Simulation summary

Crystal & Space group & Case & Functional & Volume [Å3/atom] & experiment \\
\hline
WC-type MoN & P6̄m2 & -2% (101̄0) biaxial strain & SevenNet-0 (machine-learned potential) & 10.1 & unstrained MoN (P63mc): volume = 10.01 Å³/atom (diffraction) \\
Al1 Ga1 N2 & Pmn2₁ & uniaxial strain ε = -2.4% along [100] & PET-OMat-S (machine-learned potential) & 11.0 & - \\
Cd1 Te4 Zn3 & P3m1 & uniaxial strain ε = +1% along [0001] & DFT-PBE & 31.1 & - \\
NaInB2C2 & P-3m1 & - & PET-OMat-S (machine-learned potential) & 11.1 & - \\
Ge1 O8 Si1 Sn2 & Cmm2 & - & AM05 & 10.6 & - \\
Au1 In1 Se1 Te1 & P3m1 & P = 2 GPa & PET-OMat-S (machine-learned potential) & 30.2 & - \\
Al4 Ni3 & C2/m & uniaxial strain ε = +1% along [001] & DFT-PBE & 14.5 & - \\
Cu1 Ga1 Se1 Te1 & P3m1 & - & DFT-PBEsol & 24.1 & - \\